Simulation summary

* tetragonal F4 In2 Sr1 [I4/mmm]: rVV10 crystal density 4.910 g/cm³, mean nearest-neighbour distance 2.482 Å, lattice constant a 4.103 Å, length of lattice vector c 15.80 Å, mean distance between the strontium site and the 8 closest atoms 2.511 Å
* V6CN5 [Amm2], on the lattice of Ta6CN5: PBEsol+DMFT largest lasting magnetic moment of any d shell in the paramagnetic regime 0.125 μ_B, instantaneous d-shell moment (maximum over sites) 1.770 μ_B, m*/m_band 1.349
* SiH3Cl [Cmc21], at 4 GPa: DFT-LDA mean atomic volume 11.3 Å³ per atom
* hexagonal Be1 Li1 P1 [P6̄m2]: PET-MAD-S 1.6 (machine-learned potential) mean atomic volume 14.6 Å³ per atom [lab value: Be1 Li1 P1 (P4/nmm): volume = 13.15 Å³/atom (diffraction)]
* orthorhombic O2 S1 Sb2 [Pnnm]: BLYP calculated band gap 0.75 eV
* cubic In1 Sb1 Sn1 [F4̄3m]: r2SCAN meta-GGA (remark: doubtful) density of states within about 0.4 eV of the Fermi energy 0.493 states/eV per atom
* Pb2SnCdSe4 [Pm]: DFT (PBEsol) calculated minimum vertical band gap 1.255 eV
* cubic Ba1 Si4 Sr1 [F4̄3m]: HSE06 hybrid DFT elastic tensor component C44 22.01 GPa, Poisson's ratio (Voigt–Reuss–Hill average) 0.219, speed of sound (longitudinal, polycrystalline) 3.923 km s⁻¹, polycrystalline shear wave velocity 2.353 km s⁻¹, ΘD (elastic) 267.6 K
* trigonal Bi1 Br6 Cs1 Mg1 [P312]: SOGGA minimum optical phonon frequency ω_min at the Γ point (imaginary modes negative) 25.27 cm⁻¹, mean electronic dielectric constant ε∞ 3.369, directionally averaged long-wavelength refractive index 1.835, ne − no -0.200
* tetragonal Ag2 Ga1 Sn1 Sr1 [I4mm], at the lattice parameters of SrAg₂GaGe: HISS calculated band gap 0.00 eV
* rhombohedral Cd2 Hg1 Mg2 Te5 [R3m]: r2SCAN meta-GGA heat of formation -0.69 eV/atom
* orthorhombic Mg1 O5 V2 [Cmcm]: DFT-LDA (remark: doubtful: it includes the strain energy of another functional's geometry) heat of formation -2.76 eV/atom
* monoclinic Al1 Cu1 S1 Te1 [Cc], under biaxial strain of +3% in the (001) plane, other dimensions fixed: CAM-B3LYP+SOC calculated minimum vertical band gap 4.824 eV
* Y2SiGe3 [C2221]: rev-vdW-DF2 (remark: doubtful: it includes the strain energy of another functional's geometry) ΔH_mix relative to YSi₂ (I41/amd) and YGe₂ (I41/amd) 17.43 meV per atom
* orthorhombic Mn1 Pt5 [Cmmm]: WC (remark: doubtful: it includes the strain energy of another functional's geometry) heat of formation -0.20 eV/atom
* triclinic Cu1 Nb2 O1 S5 [P1], uniaxial [010] strain of +3%: HSE12s mean atomic volume 21.8 Å³ per atom
* hexagonal Ag3 Ti1 [P6₃/mmc], under biaxial strain of +2% in the (0001) plane, other dimensions fixed: r2SCAN meta-GGA density of states within about 0.2 eV of the Fermi energy 0.728 states/eV per atom, electron spin polarization in an energy window around EF 36.01 %, maximum spin magnetic moment on a single atom 1.302 μ_B
* tetragonal B2 N1 P1 [P4̄m2]: DFT-LDA (remark: doubtful: it includes the strain energy of another functional's geometry) heat of formation -0.57 eV/atom
* orthorhombic Cu2 Hg1 S2 Se2 Si1 [Fmm2]: PET-MAD-S 1.6 (machine-learned potential) modulus of rigidity (Hill average) 26.05 GPa, E_VRH 69.06 GPa, ω_max(Γ) of the simulation cell 450.0 cm⁻¹, ΔH_mix relative to Cu₂HgSiS₄ (I4̄2m) and Cu₂HgSiSe₄ (I4̄2m) 6.912 meV per atom, Poisson's ratio (Voigt–Reuss–Hill average) 0.325, speed of sound (longitudinal, polycrystalline) 4.184 km s⁻¹
* PtCdAgZn [P4mm]: HSE03+SOC (remark: doubtful: it relaxed to a cell whose proportions differ from the given one's by over 8%) mean atomic volume 17.1 Å³ per atom
* hexagonal In1 N1 V2 [P6₃/mmc]: rev-vdW-DF2 density of states within about 0.2 eV of the Fermi energy 0.805 states/eV per atom
* cubic Ag1 Al1 Sc1 Zn1 [F4̄3m]: DFT (PBEsol) heat of formation -0.36 eV/atom
* cubic Cs1 Hg1 Rb1 Te1 [F4̄3m]: r2SCAN+D3(BJ) hole effective mass mh* harmonically averaged over directions 0.910 m_0
* monoclinic Mo1 Re1 S6 Ti1 [Cm], pressure: 4.5 GPa: rVV10 calculated band gap 0.00 eV